{"formula": "SnTl2As2Se6", "sg": "P-3", "xc": "HSE06 hybrid DFT", "calculated E_g (direct) [eV]": 1.37, "calculated band gap including spin-orbit coupling [eV]": 1.10, "measured": "band gap 1.08 eV (powder, diffuse reflectance)"}
{"formula": "Fe5Sn", "sg": "P-3m1", "xc": "r2SCAN, with independent particles", "extinction coefficient κ of the film at a wavelength of 193 nm": 1.62, "index of refraction of the film at 193 nm": 1.91}
{"formula": "LaRhGa4Ge2", "sg": "P4/mmm", "xc": "r2SCAN meta-GGA", "magnetic moment per atom [μ_B/atom]": 0.0}
{"formula": "CuVO3", "sg": "C2/c", "xc": "r2SCAN+U", "calculated E_g (direct) [eV]": 1.17}
{"formula": "Zn3Se2S", "sg": "Cc", "xc": "r2SCAN+rVV10", "maximum M_2 (longitudinal acoustic mode) [10⁻¹⁵ s³/kg]": 4.20, "highest value of the Brillouin figure n⁷p²/(ρv) [10⁻⁹ m² s/kg]": 40.7, "pressure dependence of the mean index of refraction d⟨n⟩/dP [10⁻³ per GPa]": -1.45, "max. stress optical coefficient (SOC) [per TPa]": 21.14}
{"formula": "Sn2K2S3", "sg": "I213", "xc": "r2SCAN+rVV10", "magnetic moment per atom [μ_B/atom]": 0.0}
{"formula": "Dy3BiO3", "sg": "C2/m", "xc": "r2SCAN+rVV10", "remark": "4f moments left out", "magnetic moment per atom [μ_B/atom]": 0.0}
{"formula": "InScO3", "sg": "R-3", "xc": "G0W0@r2SCAN", "N_v*K* (holes, G_0W_0)": 9.2, "single-shot GW effective mass of holes in the lightest direction [m_0]": 2.30, "m_h* (G0W0, heaviest direction) [m_0]": 2.37, "assured p-type complexity factor calculated with G0W0": 7.3, "assured m*_DOS,h (G₀W₀) [m_0]": 7.30}
{"formula": "Ba2Ag3Hg2", "sg": "Cmcm", "xc": "r2SCAN meta-GGA", "rigidity modulus [GPa]": 14, "Young's modulus [GPa]": 37}
{"formula": "AlScCO", "sg": "P63mc", "case": "temperature: 300, bands: hse06, carriers: electrons, doping: 19", "xc": "strained cells' levels (r2SCAN, without spin-orbit coupling)", "electron DP constant [eV]": 2.2}
{"formula": "rhombohedral TiCdO3", "xc": "r2SCAN+rVV10", "maximum directional lattice thermal conductivity at 300 K from the Boltzmann transport equation with r2SCAN [W/(m·K)]": 7.04}
{"formula": "NiTeO3", "sg": "Pnma", "xc": "HSE06 hybrid DFT", "formation energy from the elements [eV/atom]": -1.1}
{"formula": "W2InNiO8", "sg": "P1", "xc": "r2SCAN+U", "calculated E_g (direct) [eV]": 1.28}
{"formula": "GaScO3", "sg": "R-3", "xc": "r2SCAN meta-GGA", "rigidity modulus [GPa]": 87, "Young's modulus [GPa]": 230}
{"formula": "Al2Cu2TeS3", "sg": "C2", "xc": "HSE06 hybrid DFT", "calculated E_g [eV]": 2.4}
{"formula": "Bi2WO6", "sg": "Pca21", "xc": "r2SCAN meta-GGA", "magnetic moment per atom [μ_B/atom]": 0.0}